DFT results

| Crystal | Symmetry | System | experiment | Method | Result |
|---|---|---|---|---|---|
| Ir4LiReZn2 | P-6m2 | nonmagnetic calculation | - | r2SCAN | mean atomic volume 13.9 Å³ per atom |
| sulvanite-type Cu3TaSe4 | P-43m | - | - | HSE06 | calculated E_g^dir 3.02 eV |
| AlHMn2 | I-4m2 | - | - | r2SCAN | E_form -0.16 eV/atom |
| AlAsCl8 | F-43m | - | - | r2SCAN+D4 | E_form -1.10 eV/atom |
| Na2BaNb2O7 | I4/mmm | - | - | r2SCAN | ion-clamped dielectric constant 4.33; wavenumber of the lowest optical phonon at the Γ point -81 1/cm; highest optical phonon frequency for q → 0 including the nonanalytic term 878 1/cm |
| BaCuSb | P6_3/mmc | - | - | r2SCAN | mean atomic volume 29.2 Å³ per atom |
| BiInS3 | R3m | - | - | optB86b-vdW | mass per unit volume 5.32 g/cm^3 |
| Pt3Au4Sn7 | R-3m | - | - | r2SCAN+rVV10 | mean atomic volume 21.5 Å³ per atom |
| Au2Te4ThTl2 | C2/m | - | - | r2SCAN+rVV10 | total magnetic moment per atom 0.00 μB per atom |
| As3CsMn4 | P4/mmm | - | - | r2SCAN+rVV10 | calculated energy gap 0.61 eV |
| BaKP | P-62m | - | - | r2SCAN | low-frequency dielectric constant 36.7 |
| N3Na | I4/mcm | - | N3Na (F5_1, trigonal, R-3m): density 1.846 g/cm³ | r2SCAN | mass per unit volume 2.17 g/cm^3; energy relative to competing phases 21 meV per atom; atomisation energy per atom 3.97 eV/atom |
| O4Ra2Ti | P2_1/c | temperature: 300 | - | r2SCAN | maximum directional lattice thermal conductivity at 300 K from the Boltzmann transport equation with r2SCAN 1.06 W/mK; mean κ_lat at 300 K with no phonon–isotope scattering (r2SCAN phonon BTE) 0.86 W/mK; 4-phonon to total scattering rate ratio for heat-carrying modes (phonon BTE, r2SCAN, 300 K) 21 %; phonon MFP at 50% of cumulative κ_L at 300 K from the Boltzmann transport equation with r2SCAN 10.2 nm; κ_lat along the a axis at 300 K from the phonon Boltzmann equation in r2SCAN 0.79 W/mK; lattice contribution to the thermal conductivity along b at 300 K (Boltzmann transport, r2SCAN meta-GGA) 1.06 W/mK |
| Bi3Cl2O4Tl | Amm2 | - | - | r2SCAN | mean atomic volume 20.1 Å³ per atom |
| F6KMgRh | Pnma | - | - | rev-vdW-DF2 | mass per unit volume 3.70 g/cm^3; energy relative to competing phases 8 meV per atom |
| α-BeH2 | - | - | volume 8.09 Å³/atom (diffraction) | r2SCAN | mean atomic volume 7.8 Å³ per atom |
| MgPdAl | Cmcm | - | - | r2SCAN | intrinsic resistivity at 300 K 10.8 μΩ·cm |
| SbSeBr | Pnma | - | - | r2SCAN+rVV10 with independent particles and HSE06's gap, at 589 nm | birefringence at 589 nm (if below the direct band gap) 0.536; refractive index at 589 nm (for photon energies below the direct gap) 3.46 |
| B4Ir5Sr2 | Fmmm | - | - | r2SCAN with the coupling to phonons | r2SCAN Sommerfeld coefficient 19.59 mJ/(mol K²) |
| Pb2HfSnO6 | R3 | - | - | r2SCAN | mean atomic volume 13.9 Å³ per atom |
| LiIrS2 | P-3m1 | temperature: 300 | - | Boltzmann equation in PET-MAD, on a structure that the potential relaxed and DFT didn't | relative weight of the Wigner coherence term in κ_lat at 300 K (BTE with an ML interatomic potential) 1 %; 4-phonon scattering normalised by total scattering for heat-transporting modes at 300 K (phonon Boltzmann equation, MLFF) 5 %; MFP below which phonons contribute 50% of κ_lat at 300 K (ML potential, BTE) 37.2 nm |
| In4NbMoS4 | Pm | wavelength: 633, thickness: 10 | - | r2SCAN | smallest principal plasma frequency ħω_p 2.59 eV; reflectivity R(λ = 633 nm) 58 %; LSPR quality factor −ε′/ε″ (λ = 633 nm) 0.44; L* colour parameter 77; CIE a* 6; b* 3 |
| ClCrS | I4_1md | - | - | r2SCAN+rVV10 | total magnetic moment per atom 1.00 μB per atom |
| NaAgPdCl6 | P312 | - | - | r2SCAN | total magnetic moment per atom 0.00 μB per atom |